Computed values

ZnSiN2 [R3m], P = 15 GPa by HSE -> calculated E_g 2.15 eV
monoclinic NiWO4 by mBJ -> maximum site-projected spin moment 1.797 μ_B [lab value: ordered moment 2.25 μB (for Ni, by neutron diffraction, on a single crystal)]
GeSiO4 [I41md] by GGA-PBEsol -> heat of formation -2.28 eV/atom
PtPdS4 [P21/c] by rev-vdW-DF2 -> lattice parameter along the a axis 7.731 Å, length of lattice vector b 5.471 Å, c-axis length 5.559 Å, ρ 6.075 g/cm^3, mean nearest-neighbour (NN) spacing 2.194 Å, conventional unit-cell parameter β 92.56 deg
TiAl2 [Cmmm], biaxially strained by +0.75% in the (001) plane by DFT-LDA -> DOS within ~0.2 eV of E_F 0.440 states/eV per atom, E(ε) − E(0) 1.112 meV atom⁻¹, average in-plane stress (σ_xx + σ_yy)/2 (tensile > 0) 1.719 GPa
Li8TiO6 [P63cm] by GGA-PBE -> calculated lowest direct band-gap energy E_dir 4.267 eV
In3SbBi2 [Pmm2], -2% biaxial strain in the (001) plane by GGA-PBEsol -> lattice parameter along the a axis 4.708 Å, length of lattice vector b 14.40 Å, c-axis length 5.024 Å, ρ 8.619 g/cm^3, mean nearest-neighbour (NN) spacing 3.042 Å, minimum first-shell coordination distance d_min of Sb 3.010 Å
ordered Ga0.4Al0.6P0.4As0.6 [Imm2], biaxially strained by -3% in the (100) plane by GGA-PBE -> lattice parameter along the a axis 4.068 Å, length of lattice vector b 19.35 Å, c-axis length 5.473 Å, ρ 3.909 g/cm^3, mean nearest-neighbour (NN) spacing 2.380 Å, minimum first-shell coordination distance d_min of As 2.424 Å